We ran DFT (LDA) on Li2WS4 (I-4) and found that its energy of formation is -0.81 eV per atom. When Zr2MoRe3 (P63/mmc) is calculated with DFT (PBE), the density is 13.01 g/cm³, the energy above competing phases is 5 meV/atom, the cohesive energy is 7.34 eV/atom and the states at Fermi level is 0.99 per eV per atom. When GeAsH (P213) is calculated with hybrid DFT (HSE06), the calculated least direct gap is 2.89 eV. We ran r2SCAN+rVV10 on NiMn2SbO6 (P1) and found that its energy of formation is -1.74 eV per atom. When BaSi(BO3)2 (R-3c) is calculated with hybrid DFT (HSE06), the calculated band gap is 6.72 eV. We ran DFT (PBE) on LaNi3 (R-3m) and found that its net moment is 0.00 μB per atom. We ran hybrid DFT (HSE06) on Sm3Fe4ThO12 (R3) (remark: 4f levels left out) and found that its calculated band gap is 1.79 eV. We ran r2SCAN+rVV10 on HgO (I41/acd) and found that its volume is 17.9 Å³ per atom. In experiments on HgO (Imm2), the volume is 16.13 Å³/atom (diffraction). We ran PBEsol+DMFT at 600 K, paramagnetic on Sr2FeO4 (Cmce) (double counting: following, kelvin: 600) and found that its paramagnet's gap by DMFT is 0.0 eV, its paramagnet's largest lasting local moment along one axis by DMFT is 3.8 μB and its largest instantaneous local moment along one axis by DMFT is 3.93 μB. We ran DFT (PBE) on lithium orthoniobate (Li3NbO4) (Pmn21) and found that its density is 3.18 g/cm³, its energy above competing phases is -43 meV/atom and its cohesive energy is 5.48 eV/atom. We ran DFT (r2SCAN) on YNi2Zn (Pmma) and found that its energy of formation is -0.40 eV per atom. We ran DFT (r2SCAN) on vanadia (V2O5) (Fdd2) and found that its volume is 19.0 Å³ per atom. Measurements on V2O5 (Pmmn) find a volume of 12.80 Å³/atom (292 K, diffraction). When Mn2UO6 (P42/mnm) is calculated with r2SCAN+U, the energy of formation is -2.54 eV per atom. When Co2MnO4 (I-4) is calculated with r2SCAN+U, the volume is 13.2 Å³ per atom. When Cs2BaSrI6 (C2/m) is calculated with r2SCAN+rVV10, the energy of formation is -1.93 eV per atom. We ran DFT (PBE) on VMoBC (Cmcm) and found that its shear modulus is 167 GPa and its Young's modulus is 421 GPa.